Computed values

1. Bi2STe2 (space group R3m): PBE+D3(BJ) cell volume per atom 30.5 A^3/atom; vs lab value: Bi2STe2 (R-3m): volume = 32.48 Å³/atom (diffraction)
2. SrSnO3 (space group P4/mbm), +0.8% biaxial strain in the (001) plane: GGA-PBE cell volume per atom 13.9 A^3/atom; vs lab value: unstrained SrSnO3 (Pnma): volume = 13.07 Å³/atom (diffraction)
3. Co2HfSi2 (space group I4/mmm), under 4 GPa pressure: GGA-PBE cell volume per atom 13.2 A^3/atom
4. tetragonal BaNi2As2 (space group I4/mmm), [001] axis strained uniaxially by -2%: GGA-PBE cell volume per atom 20.4 A^3/atom
5. SrInGe (space group Pnma): GGA-PBEsol cell volume per atom 26.2 A^3/atom
6. beta-Ge3N4, biaxially strained by +2.4% in the (0001) plane: PET-OMat-S (machine-learned potential) cell volume per atom 13.2 A^3/atom
7. Pb2SnTiO6 (space group P4/mmm): GGA-PBE cell volume per atom 13.2 A^3/atom
8. MgSnP2 (space group R3m): r²SCAN cell volume per atom 25.0 A^3/atom
9. Ga2TeSe (space group P-6m2), under 4 GPa pressure: PET-OMat-S+D3(BJ) (machine-learned potential) cell volume per atom 24.6 A^3/atom
10. KRbSn2O3 (space group R-3m): PBE+D3(BJ) cell volume per atom 22.9 A^3/atom
11. Cs2LiLuCl6 (space group R-3m), [11-20] axis strained uniaxially by +2.4%: DFT-LDA cell volume per atom 26.2 A^3/atom
12. MgSn5O6 (space group P4mm), biaxially strained by +1.6% in the (001) plane: PBE+D3(BJ) cell volume per atom 17.6 A^3/atom
13. Cd7S5Se2 (space group R3m), biaxially strained by -3% in the (0001) plane: MACE-MPA-0 (machine-learned potential) cell volume per atom 26.4 A^3/atom
14. Cd3S2Se (space group P3m1), -0.75% biaxial strain in the (0001) plane: Stillinger-Weber (force field) cell volume per atom 25.5 A^3/atom
15. Sr2HfSnO6 (space group I4/m), biaxially strained by +3% in the (001) plane: GGA-PBEsol cell volume per atom 13.9 A^3/atom
16. Cs2Sc2SO3 (space group R-3m): GGA-PBE cell volume per atom 27.6 A^3/atom
17. IrPtCu2Al8 (space group C222): MACE-MPA-0 (machine-learned potential) cell volume per atom 15.5 A^3/atom
18. Ga3AlP3Sb (space group P3m1), biaxially strained by +1.5% in the (10-10) plane: PET-OMAD-S+D3(BJ) (machine-learned potential) cell volume per atom 21.8 A^3/atom
19. Hf3ZrSi4S4 (space group I4mm), biaxially strained by -1.6% in the (100) plane: CHGNet 0.3.0+D3(BJ) (machine-learned potential) cell volume per atom 16.2 A^3/atom
20. Sr2HfZrO6 (space group P4/mmm), under 5 GPa pressure: BLYP cell volume per atom 14.3 A^3/atom
21. SiGeF8 (space group C2/m): DFT-LDA (remark: doubtful: it relaxed to a cell whose proportions differ from the given one's by over 8%) cell volume per atom 10.5 A^3/atom
22. Si4C3Ge (space group Amm2): r²SCAN cell volume per atom 12.6 A^3/atom
23. LaAs (space group P63/mmc), starting from the wurtzite structure: RPBE cell volume per atom 37.2 A^3/atom; vs lab value: LaAs (Fm-3m): volume = 28.72 Å³/atom (diffraction)
24. low cristobalite (SiO2), biaxially strained by +2.4% in the (001) plane: BKS (force field) cell volume per atom 13.9 A^3/atom; vs lab value: unstrained SiO2 (P41212): volume = 14.35 Å³/atom (diffraction)